Formula	Space group	System	Method	Atomic volume [Å^3/atom]	experimental value
layered perovskite Sr2TiO4	-	pressurized to 5 GPa	PBEsol	13.0	Sr2TiO4 (I4/mmm) at ambient pressure: volume = 13.58 Å³/atom (diffraction)
NaNF6	Fm-3m	-	AM05	14.3	-
Ga3Sb2As	I-4m2, #119	-	PBEsol	26.6	-
CdHg5Te6	P31m, #157	-	LAK	38.0	-
In2GaAlO6	R3	+3% biaxial strain in the (10-10) plane	PBEsol	11.3	-
GeSi5	Imm2, #44	-	PET-OMAD-S (machine-learned potential)	20.4	-
Pb2ZrTiO6	Amm2, #38	-	PBEsol	13.5	-
NaGaSiO4	I212121, #24	pressurized to 3 GPa	PET-MAD-S 1.6 (machine-learned potential)	11.1	-
HfSiO4	P-421m, #113	-	SevenNet-0 (machine-learned potential)	10.3	HfSiO4 (I41/amd): volume = 10.73 Å³/atom (diffraction)
PdNi3Si4	Pm, #6	under biaxial strain of +1.5% in the (001) plane	PET-OMat-S (machine-learned potential)	13.0	-
ordered Sn0.125Si0.375Ge0.5	Amm2, #38	uniaxially strained by +2.4% along [010]	GFN1-xTB (tight binding)	24.3	-
Pt2AgZn	Pmmm, #47	under biaxial strain of -1% in the (100) plane	PET-MAD-S 1.6 (machine-learned potential)	15.2	-
HfNF	F-43m, #216	-	PBE+U	11.6	-
TaNbTiVO8	Cm, #8	-	LDA	12.3	-
Y2Sc2GaN5	R3m, #160	-	PBEsol	12.1	-
Sc3BSn	Pm-3m	-	PET-OMAD-S (machine-learned potential)	19.5	volume = 19.10 Å³/atom (diffraction)
PtS2	Fd-3m	-	PET-OMat-S (machine-learned potential)	21.5	PtS2 (P-3m1): volume = 18.26 Å³/atom (diffraction)
Sr2RuNbO6	P4/mcc, #124	-	PBEsol	12.4	-
Ba2RuSnO6	P4/mmm, #123	uniaxially strained by -1% along [100]	PBE	13.9	-
ScPb2SbO6	P4/mmm, #123	P4/mmm ordering, 67% unlike pairs	SevenNet-l3i5 (machine-learned potential)	13.8	-
B1 BaS	-	-	r2SCAN	33.1	volume = 32.58 Å³/atom (diffraction)
RhAuPb4	I422, #97	under biaxial strain of +1% in the (001) plane	PBE	25.0	-
PbTiO2S	P4mm, #99	pressurized to 20 GPa	PET-MAD-S 1.6 (machine-learned potential)	13.8	-
2H-Ge	-	uniaxially strained by -1% along [11-20]	Tersoff (force field)	22.5	unstrained Ge (Fd-3m): volume = 22.64 Å³/atom (298 K, diffraction)